Simulation summary

At the r²SCAN level, GeSn4C (space group #156) shows a volume of 27.3 Å³ per atom.

According to PBE+D3(BJ), Sn3ZnO4 (space group #99) has a volume of 17.2 Å³ per atom.

According to PET-MAD-S 1.6 (machine-learned potential), Ta3SbO10 (space group P4mm) has a volume of 18.5 Å³ per atom.

According to PBE+D3(BJ), Ga2SeS (space group P-6m2) (P-6m2 order with 0% unlike pairs) has a volume of 23.1 Å³ per atom.

In the lab, unstrained ScB2 (P6/mmm) shows a volume of 10.08 Å³/atom (diffraction). According to RPBE, AlB2-type scandium diboride (under uniaxial strain of +2% in the [11-20] direction) has a volume of 10.3 Å³ per atom.

According to GGA-PBEsol, TiVC2 (space group R-3m) has a volume of 9.3 Å³ per atom.

According to rev-vdW-DF2, WMoO6 (space group P21/m) (+2.25% biaxial strain in the (001) plane) has a volume of 12.9 Å³ per atom.

As measured, Cu (Fm-3m) has a volume of 11.81 Å³/atom (diffraction). According to GGA-PBE, fcc copper has a volume of 12.2 Å³ per atom.

According to PBE+D3(BJ), Mo4Te3S5 (space group Cm) (-1.5% biaxial strain in the (100) plane) has a volume of 19.4 Å³ per atom.

Measurements on WP (Pnma) find a volume of 14.39 Å³/atom (diffraction). According to GGA-PBEsol, WP (space group Fm-3m) has a volume of 14.9 Å³ per atom.

At the r²SCAN level, Ti3NbSi2Ge2 (space group #25) ((001) in-plane biaxial strain of +1.6%) shows a volume of 16.0 Å³ per atom.

According to GGA-PBE, ordered Na0.5Li0.5Si (space group #15) has a volume of 26.0 Å³ per atom.

According to SevenNet-l3i5+D3(BJ) (machine-learned potential), ordered InSe0.75S0.25 (space group #156) has a volume of 29.0 Å³ per atom.

At the PET-OMat-S+D3(BJ) (machine-learned potential) level, ordered MoS1.5Te0.5 (space group #156) (under uniaxial strain of -1.5% in the [0001] direction) shows a volume of 18.7 Å³ per atom.

At the GGA-PBEsol level, ordered Ge0.25Si0.75 (space group #115) ((100) in-plane biaxial strain of +2.4%) shows a volume of 21.4 Å³ per atom.

At the DFT-LDA level, GeSi11 (space group #8) shows a volume of 19.7 Å³ per atom.

When MgTe (P63mc) is measured, the volume is 33.00 Å³/atom (diffraction). At the BLYP level, NiAs-type magnesium telluride (space group #194) shows a volume of 28.4 Å³ per atom.

According to MACE-MPA-0 (machine-learned potential), Fe2KAs2 (space group #139) has a volume of 19.3 Å³ per atom.

According to GGA-PBEsol, NbFeSn2O6 (space group #123) (at p = 6 GPa) has a volume of 11.7 Å³ per atom.

In the lab, HfGeO4 (I41/a) shows a volume of 10.34 Å³/atom (diffraction). At the r2SCAN+SOC level, scheelite hafnium germanate shows a volume of 10.3 Å³ per atom.

As measured, BN (F-43m) has a volume of 5.91 Å³/atom (diffraction). At the GGA-PBE level, BN (boron nitride) (space group #187) shows a volume of 6.0 Å³ per atom.

Experimentally, CsPbCl3 (Pm-3m) has a volume of 35.22 Å³/atom (diffraction). According to GGA-PBEsol, cubic CsPbCl3 (space group Pm-3m) has a volume of 35.4 Å³ per atom.

In the lab, Nb2O5 (C2/c) shows a volume of 11.91 Å³/atom (diffraction). According to PET-OMAD-S (machine-learned potential), Nb2O5 (niobium pentoxide) (space group #139) has a volume of 18.8 Å³ per atom.

According to DFT-LDA, InGaAsBi (space group #160) has a volume of 29.4 Å³ per atom.

At the GFN1-xTB (tight binding) level, ordered Sn0.5Ge0.5 (space group #44) shows a volume of 28.3 Å³ per atom.

According to GGA-PBE, FeBi2YO6 (space group #146) has a volume of 14.6 Å³ per atom.

At the GGA-PBEsol level, SrAs2O6 (space group #162) shows a volume of 12.6 Å³ per atom.

Experiment gives In2O3 (R-3c) at ambient pressure a volume of 12.61 Å³/atom (diffraction). At the GGA-PBEsol level, In2O3 (indium oxide) (space group #167) (at p = 15 GPa) shows a volume of 11.7 Å³ per atom.

As measured, TlBiS2 (R-3m) at ambient pressure has a volume of 26.59 Å³/atom (295 K, diffraction). According to r²SCAN, TlBiS2 (thallium bismuth sulfide) (space group #166) (at p = 2 GPa) has a volume of 26.2 Å³ per atom.

At the GGA-PBE level, TaWMoN3 (space group P3m1) (+2% biaxial strain in the (0001) plane) shows a volume of 10.8 Å³ per atom.

As measured, CuTaS3 (Pnma) has a volume of 19.80 Å³/atom (diffraction). At the PET-OMAD-S (machine-learned potential) level, CuTaS3 (space group Amm2) shows a volume of 17.0 Å³ per atom.

According to rigid-ion Morse (force field), Sr2CaTi2O7 (space group I4mm) (+1.5% biaxial strain in the (100) plane) has a volume of 13.0 Å³ per atom.